We ran r²SCAN on ordered Sn0.4Ge0.6Se0.4Te0.6 (R-3m, rhombohedral) and found that its volume is 26.8 Å³ per atom.
We ran rev-vdW-DF2 on PI5 (phosphorus pentaiodide) (P4/nmm, tetragonal) (remark: doubtful) and found that its density of states within about 0.4 eV of the Fermi level is 0.770 states/eV per atom.
We ran r²SCAN on ordered Ba2Sr0.5Ca0.5NBi (Cmmm, orthorhombic) (remark: doubtful: two programs disagree under PBEsol) and found that its lattice constant b is 11.09 Å and its lattice constant c is 5.547 Å.
When In3Al3P2As4 (P3m1, trigonal) (-0.75% isotropic strain within the (0001) plane) is calculated with r²SCAN, the hole mass (harmonic mean over directions) is 0.218 m_e, the energy relative to the unstrained cell is 1.331 meV/atom and the mean in-plane stress, positive in tension is -1.145 GPa.
We ran HSE06+BSE on Mg2GeO4 (magnesium orthogermanate) (I4/mmm, tetragonal) and found that its reflectance at 589 nm is 9.548 % and its refractive index at 589 nm is 1.894. Measurements on Mg2GeO4 (Fd-3m) find a refractive index of 1.769 (powder, at 589 nm, grain immersion in white light).
When CoNiAs (F-43m, cubic) is calculated with TPSS, the density of states within about 0.2 eV of the Fermi level is 0.774 states/eV per atom and the mean Fermi velocity is 3.080 10⁵ m/s.
When Pt3Au2Ga2 (R-3m) is calculated with r²SCAN, the density of states within about 0.2 eV of the Fermi level is 0.392 states/eV per atom, the shear modulus (Hill average) is 25.53 GPa, the Young's modulus (Hill average) is 72.80 GPa, the Poisson's ratio (Hill average) is 0.426, the longitudinal speed of sound in a polycrystal is 3.509 km/s and the transverse speed of sound in a polycrystal is 1.262 km/s.
When SiS2 (silicon disulfide) (C2/m, monoclinic) is calculated with LDA, the formation energy is -0.63 eV per atom. Measurements on SiS2 (Ibam) find a formation enthalpy of -250.6 kJ/mol (298 K).